Simulation summary

1. Zn2SeTe (R3m), +3% biaxial strain in the (0001) plane: r²SCAN0 computed band gap 2.43 eV [measured: unstrained ZnSe0.5Te0.5 (alloy, F-43m): band gap 2.3 eV]
2. TaIrSi (F-43m): DD-r²SCANH computed band gap 1.30 eV
3. BaAu2AgZn2 (P-3m1, #164): HSE computed band gap 0.00 eV
4. Ga3AlAsSb3 (Pmm2, #25): HSE computed band gap 0.85 eV
5. NaHSe (Cc, #9): HSEsol computed band gap 3.59 eV
6. InGa3PSb2As (Pmm2): M06-SX computed band gap 0.56 eV
7. SnSb2S2Te2 (R3m, #160): sX-LDA (remark: doubtful: the gap is so narrow that the bands may be crossed or inverted) computed band gap 0.08 eV
8. monoclinic HfO2 (P21/c), +4.5% shear strain between [100] and [010]: HISS+SOC computed band gap 6.52 eV [measured: unstrained HfO2 (monoclinic, P21/c): band gap 5.8 eV]
9. Ga3AsBi2 (P3m1, #156): HSE computed band gap 0.00 eV
10. Ba2YTaO6 (C2/m, #12), using the Ba2LaTaO6 cell parameters: M05 computed band gap 5.92 eV [measured: unstrained Ba2YTaO6 (Fm-3m): band gap 4.6 eV (powder, diffuse reflectance)]
11. AlSiS (R-3m): HSE computed band gap 1.53 eV
12. Rb3LuBr4Cl2 (P-1, #2): r²SCAN+D4 computed band gap 5.15 eV
13. SiP (P-3m1, #164): r²SCANh computed band gap 1.16 eV [measured: SiP (Cmc21): band gap 1.71 eV]
14. Zr2CO (R3m, #160): HSE computed band gap 0.00 eV
15. LaGaAl (Amm2): HSE computed band gap 0.00 eV
16. r-BN (R3m, #160): HSE computed band gap 5.39 eV [measured: optical gap 5.95 eV (3-layer polytype, 8 K, micro-photoluminescence)]
17. Y2O2Te (I4/mmm, #139): v2-sregTM computed band gap 1.20 eV
18. Si4C3Ge (Pmm2, #25), under 12 GPa pressure: HSE computed band gap 0.00 eV
19. rocksalt BaO (Fm-3m, #225), (001) biaxial strain, ε = -2.4%: GGA-PBEsol computed band gap 1.58 eV [measured: unstrained BaO (Fm-3m): band gap 4.2 eV (single crystal)]
20. Al3BAs4 (Amm2, #38): GGA-PBEsol computed band gap 0.41 eV
21. Ta2ZrWC3 (R3m): HISS+SOC computed band gap 0.00 eV
22. CsAlSe3 (Cc, #9), +1.6% (001) biaxial strain, out-of-plane dimension fixed: B3LYP computed band gap 3.10 eV
23. BeLi2Cl4 (I-42m, #121), using the BeLi2Br4 cell parameters: LDA (VWN) computed band gap 5.17 eV
24. NiAlGa (Amm2, #38), using the NiZnGa cell parameters: HSE12s computed band gap 0.00 eV
25. V2CGe (C2/m): HSE computed band gap 0.00 eV [measured: V2CGe (MAX phase, P63/mmc): band gap 0 eV (a metal, no gap)]
26. Pt2Au (I4/mmm, #139), using the Pt2Pd cell parameters: HSE computed band gap 0.00 eV
27. LaAuS2 (Pmma, #51): HISS computed band gap 0.94 eV
28. In3BN3P (P3m1, #156), +2% (11-20) biaxial strain, out-of-plane dimension fixed: GGA-PBEsol computed band gap 0.00 eV
29. BaAgIn2Ge (Imm2, #44): optB86b-vdW computed band gap 0.00 eV
30. Sr2STe (P4/mmm), on the lattice of Ba2STe: HSE computed band gap 3.07 eV
31. InGaPAs (Pmm2): HSE computed band gap 1.13 eV
32. In2Al5N4As3 (Cm, #8): HSE computed band gap 0.00 eV